Computed values

r2SCAN meta-GGA gives SrRhGa4Ge2 (P4/mmm, no. 123) an atomic volume of 19.3 A^3/atom.
r2SCAN meta-GGA predicts that Dy5Au2Sb (I4/mcm) has an atomic volume of 26.1 A^3/atom.
r2SCAN meta-GGA gives Ta3Si2 (P4/mbm, no. 127) an atomic volume of 15.6 A^3/atom.
r2SCAN meta-GGA predicts that DyMnGe (Pnma) has an atomic volume of 19.7 A^3/atom. When DyMnGe (Pnma) is measured, the volume is 19.43 Å³/atom (diffraction).
HSE06 hybrid DFT gives Ca3MgO4 (Pm-3m, no. 221) an atomic volume of 12.9 A^3/atom.
HSE06 hybrid DFT gives Mn3(BO3)2 (Pnnm, no. 58) an atomic volume of 10.4 A^3/atom. Measurements on it find a volume of 10.35 Å³/atom (diffraction).
rev-vdW-DF2 gives As3TeSe2 (P-3m1, no. 164) an atomic volume of 24.2 A^3/atom.
r2SCAN meta-GGA gives La3NiPt (R3, no. 146) an atomic volume of 26.8 A^3/atom.